First-principles data

Q: What does LDA give for HgZn$_3$STe$_3$ in P3m1?
A: The volume is 27 Å³/atom.

When LiGaS2 (Pna21) is measured, the volume is 20.01 Å³/atom (diffraction).
Task: estimate the PET-MAD-S 1.6 (machine-learned potential) result for lithium thiogallate in I$\bar{4}$2d.
Answer: volume 20 Å³/atom

Q: What does r2SCAN-L give for ZnRhCuSi in F-43m?
A: The volume is 13 Å³/atom.

Task: estimate the PET-OMat-S (machine-learned potential) result for AgTaSe$_3$ in Cmcm.
Answer: volume 22 Å³/atom

Experiment gives SiS2 (I-42d) a volume of 21.34 Å³/atom (diffraction).
Task: estimate the vdW-DF-C09 result for CdI2-type SiS2 in P-3m1.
Answer: volume 18 Å³/atom

Task: estimate the WC result for HfAu$_2$ in I4/mmm.
Answer: volume 18 Å³/atom

When ZnPbF6 (R-3) is measured, the volume is 13.86 Å³/atom (diffraction).
Q: What does HSE06 give for ZnPbF6 in R-3?
A: The volume is 15 Å³/atom.

Task: estimate the HSE06 result for HfTi$_5$Mo$_2$Ga$_4$ in C2/m.
Answer: volume 16 Å³/atom

Q: What does r2SCAN+SOC give for Ti$_2$AlC in R$\bar{3}$m?
A: The volume is 14 Å³/atom.

Q: What does r²SCAN give for orthorhombic lanthanum yttrium oxide?
A: The volume is 15 Å³/atom.

Task: estimate the LDA result for Ba3Y in Cmmm.
Answer: volume 44 Å³/atom

As measured, CrSi (P213) has a volume of 12.33 Å³/atom (diffraction).
Task: estimate the TPSS result for B20 chromium monosilicide.
Answer: volume 12 Å³/atom

Q: What does B3LYP give for SnSi$_4$C in Cm?
A: The volume is 19 Å³/atom.

Task: estimate the optPBE-vdW result for Rb$_2$InLaS$_4$ in P2/m.
Answer: volume 29 Å³/atom

Q: What does HSE06 give for Sr$_2$RuGa in R3m (+1.5% biaxial strain in the (0001) plane)?
A: The volume is 34 Å³/atom.

Q: What does LDA give for La5AgS8 in F-43m?
A: The volume is 29 Å³/atom.